{"compound": "tellurium tetrachloride (TeCl4)", "space_group": "C2/c", "method": "r²SCAN", "cell parameter a [Å]": 17.284, "unit-cell parameter b [Å]": 10.711, "length of lattice vector c [Å]": 15.464, "β [deg]": 116.75}
{"compound": "Ti4O7", "space_group": "P-1", "method": "revPBE", "m_spin(Ti) [Bohr magnetons]": 0.35}
{"compound": "Ba3Ta2Se9", "space_group": "P21/c", "system": "on the r2SCAN+rVV10 structure", "method": "LAK", "calculated minimum direct band gap [eV]": 1.70, "lab value": "band gap 1.6 eV (monoclinic Ba3TM2Se9 type, powder, 298 K, UV-vis diffuse reflectance)"}
{"compound": "rhodochrosite (MnCO3)", "space_group": "R-3c", "method": "vdW-DF2", "remark": "in its own antiferromagnetic order", "net magnetization [Bohr magnetons per atom]": 0.00}
{"compound": "InF3", "space_group": "R-3c", "method": "vdW-DF-cx", "calculated minimum direct band gap [eV]": 4.27, "lab value": "band gap 8.2 eV"}
{"compound": "Cs2In2(Te4O10)(TeO3)2", "space_group": "P-1", "system": "on the r2SCAN structure", "method": "r²SCANh", "calculated Eg [eV]": 4.27}
{"compound": "Ba2CuTeO6", "space_group": "C2/m", "method": "HSE06, corrected for spin-orbit coupling", "calculated Eg [eV]": 3.52}
{"compound": "magnesia (MgO)", "method": "r²SCAN0", "calculated Eg [eV]": 8.11, "lab value": "band gap 7.5 eV (cubic)"}
{"compound": "Zr5Pb3", "space_group": "P63/mcm", "method": "HSEsol", "ΔHf [eV/atom]": -0.44, "lab value": "formation enthalpy -404 kJ/mol (give or take 0.032, by direct synthesis calorimetry)"}
{"compound": "Fe2BP3O12", "space_group": "P63/m", "method": "revPBE+D3", "remark": "D3 may have made this false", "ΔHf [eV/atom]": -1.89}
{"compound": "SmPO4", "space_group": "P21/c", "method": "r²SCANh", "static k value": 10.7, "lab value": "static permittivity 11.1 (ceramic, at microwave frequency)"}
{"compound": "kagome Fe3Sn2", "space_group": "R-3m", "method": "rVV10", "m_spin(Fe) [Bohr magnetons]": 2.13, "lab value": "ordered moment 2.02 μB (rhombohedral, for Fe, 4.2 K)"}
{"compound": "EuCd2P2", "space_group": "P-3m1", "method": "PBE0", "cell parameter a [Å]": 4.341, "length of lattice vector c [Å]": 7.196, "lab value": "a = 4.325, c = 7.177 Å (trigonal CaAl2Si2-type, 298 K, XRD)"}
{"compound": "HfAu3", "space_group": "Pmmn", "method": "r²SCAN+D4", "ΔHf [eV/atom]": -0.50}
{"compound": "Tl2SnS3", "space_group": "C2/m", "method": "HSE06", "ΔHf [eV/atom]": -0.44}
{"compound": "rock salt thulium monotelluride", "space_group": "Fm-3m", "system": "4f electrons in the valence", "method": "r²SCAN", "ΔHf [eV/atom]": -1.76}
{"compound": "rock salt yttrium mononitride", "space_group": "Fm-3m", "method": "GGA-PBE", "ΔHf [eV/atom]": -1.70, "lab value": "formation enthalpy -71.5 kcal/mol (fcc, 298 K)"}
{"compound": "BeSO4", "space_group": "I-4", "method": "HSEsol", "ΔHf [eV/atom]": -2.01, "lab value": "formation enthalpy -288.05 kcal/mol, or -2.0818 eV/atom (α, 298 K)"}
{"compound": "L10 FePt", "space_group": "P4/mmm", "method": "r²SCAN0", "cell parameter a [Å]": 2.756, "length of lattice vector c [Å]": 3.754, "lab value": "a = 2.722, c = 3.7 Å (diffraction)"}
{"compound": "Ni2MnGa", "space_group": "Fm-3m", "method": "LDA", "average volume per atom [A^3/atom]": 11.2}
{"compound": "Ba3InS4Cl", "space_group": "I4/mcm", "method": "r²SCAN", "cell parameter a [Å]": 8.442, "length of lattice vector c [Å]": 14.525, "lab value": "a = 8.361, c = 14.381 Å (296 K, diffraction)"}
{"compound": "perovskite erbium orthoferrite", "method": "RPBE", "remark": "of the electrons alone, at long wavelengths", "RI": 3.17, "double refraction": 0.172}
{"compound": "beta′-Ni2TiAl", "method": "rVV10", "ΔHf [eV/atom]": -0.62}
{"compound": "crednerite CuMnO2", "method": "B3LYP", "average volume per atom [A^3/atom]": 12.1, "lab value": "volume 11.38 Å³/atom (diffraction)"}
{"compound": "melilite-type Sr2CdGe2OS6", "method": "B3LYP", "cell parameter a [Å]": 9.819, "length of lattice vector c [Å]": 6.353, "lab value": "a = 9.573 Å (tetragonal)"}
{"compound": "rock salt hafnium monocarbide", "space_group": "Fm-3m", "method": "r²SCAN, at 300 K with vibrations", "average volume per atom [A^3/atom]": 12.6}
{"compound": "α-CsCl", "space_group": "Pm-3m", "method": "RPBE", "polycrystalline shear modulus G [GPa]": 3.90, "isotropic Young's modulus [GPa]": 10.3, "polycrystalline Poisson's ratio ν": 0.326, "C11 [GPa]": 26.4, "C12 [GPa]": 1.6, "C13 [GPa]": 1.6, "lab value": "shear modulus 10.03 GPa (CsCl type, 298 K, Hill average from single-crystal constants, ultrasonic pulse), Young's modulus 25 GPa (cubic, polycrystal, 293 K), Poisson's ratio 0.266 (CsCl type, 298 K, Hill average from single-crystal constants, ultrasonic pulse), C11 36.4 GPa (cubic, 298 K), C12 9.2 GPa (cesium chloride)"}
{"compound": "antimony sulfobromide (SbSBr)", "space_group": "Pnma", "method": "GGA-PBE", "remark": "it relaxed far from the starting structure", "ΔHf [eV/atom]": -0.45}
{"compound": "Nd10OSe14", "space_group": "I41/acd", "method": "optB86b-vdW", "average volume per atom [A^3/atom]": 25.3, "lab value": "volume 25.10 Å³/atom (293 K, diffraction)"}
{"compound": "CsYCdSe3", "space_group": "Cmcm", "system": "on the r2SCAN+rVV10 structure", "method": "mTASK", "calculated minimum direct band gap [eV]": 4.02, "lab value": "optical gap 2.54 eV (for light along the 11.1 Å axis, at an unstated temperature, by optical absorption, on a single crystal)"}
{"compound": "rhombohedral vanadium(III) oxide", "method": "BEEF-vdW", "remark": "in its own antiferromagnetic order", "net magnetization [Bohr magnetons per atom]": 0.00}
{"compound": "CdCl2-type nickel(II) iodide", "system": "on the r2SCAN+U+rVV10 structure", "method": "r²SCAN+U+rVV10 with independent particles and r²SCAN+U+rVV10's gap", "clamped-ion dielectric permittivity ε(∞)": 6.34}